DFT results

Be3CdS2Se2 (space group R3m) by r²SCAN → mass per unit volume 4.114 g/cm^3, ⟨d$_{NN}$⟩ 2.194 Å, unit-cell parameter a 3.679 Å, unit-cell parameter c 37.35 Å, average distance from the Cd site to its 4 nearest neighbors 2.565 Å
KNaTa$_{2}$O$_{6}$ (space group Fm$\bar{3}$m, no. 225), (001)-plane biaxial strain: -3% by r²SCAN → calculated min. direct gap 2.761 eV
AsAlNP (space group P222$_{1}$, no. 17) by GGA-PBEsol → lowest zone-center optical phonon frequency (negative if imaginary) -286.2 cm-1
BaCaZn$_{2}$Ge$_{2}$ (space group P$\bar{3}$m1, no. 164) by HSE (remark: without LO-TO splitting) → top zone-centre optical mode 211 cm-1
HfGeO$_{4}$ (space group I4$_{1}$/a, no. 88) by DD-r2SCANH+SOC → calculated min. direct gap 7.380 eV
LaY$_{2}$Al$_{9}$ (space group R$\bar{3}$m, no. 166) by SevenNet-l3i5 (machine-learned potential) → formation energy -0.4 eV/atom
TaMn$_{4}$Ru (space group F$\bar{4}$3m, no. 216), (111)-plane biaxial strain: +1% by GGA-PBEsol → cell volume per atom 12 Å3/atom
Li5H4F (space group C2/m) by GGA-PBEsol → formation energy -0.9 eV/atom
β-NaFeO2-type ZnGeN$_{2}$ by r²SCAN (remark: without LO-TO splitting) → top zone-centre optical mode 785 cm-1 [experimental value: highest zone-centre phonon 785.9 cm⁻¹ (single crystal, polarized micro-Raman)]
MgIn$_{2}$GeN$_{4}$ (space group I$\bar{4}$2m, no. 121), (100)-plane biaxial strain: -1% by GGA-PBEsol → cell volume per atom 13 Å3/atom
TaTiNb4Si4 (space group P4/m) by HSE → longitudinal sound speed in the polycrystalline material 7.131 km s⁻¹, v$_{t}$ (polycrystal) 4.209 km s⁻¹, Debye temperature (elastic) 557.0 K
NaFeSe$_{2}$ (space group I$\bar{4}$m2, no. 119) by GGA-PBEsol (remark: not the ground state) → density of states within about 0.2 eV of the Fermi energy 0.819 states/eV per atom, average v$_{F}$ 3.320 10⁵ m/s, spin polarization ratio near the Fermi energy -21.02 %, maximum site-projected spin moment 1.371 μ_B
zincblende BP, +1.5% shear deformation between [110] and [001] by SevenNet-0 (machine-learned potential) (remark: without LO-TO splitting) → top zone-centre optical mode 579 cm-1 [experimental value: unstrained BP (zinc blende, F-43m): highest zone-centre phonon 794 cm⁻¹ (300 K, Raman scattering)]
BiSbNb$_{2}$O$_{8}$ (space group P$\bar{1}$, no. 2) by SevenNet-l3i5+D3(BJ) (machine-learned potential) → formation energy -2.1 eV/atom
Mg$_{2}$CdS$_{2}$Se (space group Cmc2$_{1}$, no. 36) by GGA-PBEsol (remark: without LO-TO splitting) → top zone-centre optical mode 342 cm-1
BiScS$_{3}$ (space group P2$_{1}$/m, no. 11), cell parameters taken from BiInS$_{3}$ by HSE → calculated bandgap 2.3 eV
Pd$_{3}$S$_{2}$ (space group R32, no. 155) by GGA-PBEsol → density of states within about 0.2 eV of the Fermi energy 0.335 states/eV per atom
Te4As3PI4 (space group P3m1), +1.6% uniaxial strain along [1-100] by r2SCAN+D3(BJ) → E(ε) − E(0) 1.423 meV per atom, axial stress under uniaxial loading (tensile positive) 0.906 GPa
CsNdO2 (space group R-3m), at 2 GPa by r²SCAN → maximum site-projected spin moment 2.912 μ_B
CsSnGaF$_{6}$ (space group P1, no. 1) by r²SCAN → bulk modulus K 21 GPa
Ag$_{2}$B$_{2}$STe$_{2}$Se (space group C2, no. 5) by r²SCAN → hole effective mass (harmonic mean over directions) 0.441 m_0
MoCo (space group P4/mmm, no. 123), (001)-plane biaxial strain: -2% by r²SCAN → unit-cell parameter a 2.573 Å, unit-cell parameter c 3.739 Å, mass per unit volume 10.39 g/cm^3, ⟨d$_{NN}$⟩ 2.573 Å, shortest Mo nearest-neighbour distance 2.573 Å, maximum distance from Mo to its first-shell neighbors 2.609 Å
MoPtTe$_{4}$ (space group P$\bar{3}$m1, no. 164) by r2SCAN+SOC (remark: doubtful: the run may have ended in a false, metastable or unconverged electronic or spin state) → magnetic moment per atom 0.0 μB/atom
B2PAs (space group I-42d), -1.5% uniaxial strain along [110] by r2SCAN+D3(BJ) → calculated min. direct gap 1.416 eV
ZrAuBr$_{6}$ (space group P$\bar{1}$, no. 2) by HSE06+D3(BJ) → calculated bandgap 0.0 eV
CuAuCdGeS$_{3}$Te (space group P1, no. 1), under 4 GPa pressure by GGA-PBEsol → lowest zone-center optical phonon frequency (negative if imaginary) 33.97 cm-1
TaNbRu6 (space group P4/mmm) by HISS+SOC → density of states within about 0.2 eV of the Fermi energy 0.807 states/eV per atom
AlScIn$_{2}$N$_{4}$ (space group I4/mmm, no. 139), under 8 GPa pressure by DFT-LDA → calculated min. direct gap 1.939 eV
LiHfRhPb (space group F-43m) by PET-OMAD-S+D3(BJ) (machine-learned potential) → bulk modulus K 139 GPa
chalcopyrite CdSiAs2 (space group I-42d) by PET-OMAD-S (machine-learned potential) → G$_{H}$ 31.25 GPa, VRH Young's modulus 80.82 GPa, C$_{11}$ 96.35 GPa, C$_{12}$ 51.99 GPa, C$_{13}$ 51.08 GPa, C$_{33}$ 86.50 GPa
In$_{3}$Al$_{2}$As$_{5}$ (space group R3m, no. 160), under 1 GPa pressure by SevenNet-l3i5+D3(BJ) (machine-learned potential) → lowest zone-center optical phonon frequency (negative if imaginary) 31.80 cm-1
RbLiBr$_{2}$ (space group Immm, no. 71), uniaxially strained by +0.75% along [100] by vdW-DF2 → E(ε) − E(0) 0.091 meV per atom, axial stress under uniaxial loading (tensile positive) 0.166 GPa